Formula & Symmetry & Method & Remark & Cell volume per atom [Å³ per atom] & observed \\
\hline
cubic Ru4AlGe3 & Im-3m, #229 & PBE & - & 14 & - \\
orthorhombic Ru2Rh3NiAl6 & Pmmm, #47 & PBE & - & 13 & - \\
wurtzite HgSe & P63mc & PBEsol & - & 29 & HgSe (F-43m): volume 28.15 Å³/atom (diffraction) \\
orthorhombic NaSi2N3 & Cmc2_1, #36 & PET-OMat-S (machine-learned potential) & - & 11 & volume 10.59 Å³/atom (293 K, diffraction) \\
MoSeTe & R3m & PBE+D3(BJ) & - & 22 & - \\
monoclinic OsSbS & P2_1/c, #14 & PBEsol & - & 18 & - \\
orthorhombic Ni4SnSi3 & Pmm2, #25 & PBEsol & - & 13 & - \\
tetragonal Pb2MoWO8 & I-4, #82 & PET-OMat-S (machine-learned potential) & - & 16 & - \\
CrNbO4 & I-4m2 & r2SCAN & - & 12 & - \\
HfZrSn2S8 & Pm & PBE+D3(BJ) & - & 22 & - \\
orthorhombic NiB & Cmcm, #63 & PBE & - & 8 & volume 8.02 Å³/atom (diffraction) \\
Cr4MnVO8 & F-43m & PET-OMat-S (machine-learned potential) & not the ground state & 11 & - \\
cubic Sr2ZrTiO6 & Fm-3m, #225 & PBE & - & 13 & - \\
scheelite LaNbO4 & - & PBEsol & - & 14 & LaNbO4 (C2/c): volume 13.95 Å³/atom (diffraction) \\
PbCdSnTe3 & P3m1 & r2SCAN & - & 32 & - \\
monoclinic Pb4S2SeTe & C2/m, #12 & r2SCAN & - & 29 & - \\